Computed values

GGA-PBEsol predicts that KSbS$_{2}$ [R$\bar{3}$m] (on the lattice of KYS2) has a theoretical direct band gap of 1.323 eV. Experiment gives unstrained KSbS2 (C2/c) a band gap of 1.67 eV (polycrystal, 300 K, database entry flagged as not calculated).
GGA-PBEsol gives CuGa$_{5}$Se$_{8}$ [P$\bar{4}$2m] a theoretical direct band gap of 0.544 eV.
GGA-PBE gives quartz (silicon dioxide) [P3$_{2}$21] (+2.4% biaxial strain in the (0001) plane, other dimensions held) a theoretical direct band gap of 5.976 eV. As measured, unstrained SiO2 (P42/mnm) has an optical gap of 8.75 eV (single crystal, 290 K, optical absorption threshold).
HSE06@PBE predicts that In$_{2}$Al$_{3}$As$_{5}$ [C2] has a theoretical direct band gap of 1.476 eV.
HSE06@PBE gives Cd$_{6}$ZnSTe$_{6}$ [Cm] (-0.5% biaxial strain in the (100) plane) a theoretical direct band gap of 1.406 eV.
WC predicts that wurtzite zinc(II) oxide (+3% biaxial strain in the (0001) plane) has a theoretical direct band gap of 0.935 eV. When unstrained ZnO (wurtzite, P63mc) is measured, the band gap is 3.37 eV.
GGA-PBEsol predicts that MgZn$_{3}$O$_{4}$ [Amm2] has a theoretical direct band gap of 1.220 eV. In experiments on MgZn3O4 (alloy, P63mc), the band gap is 3.83 eV (film, optical absorption).
r2SCAN meta-GGA gives Ba$_{2}$ZrTiO$_{6}$ [P4/mmm] (started as P4/mmm) a theoretical direct band gap of 2.705 eV.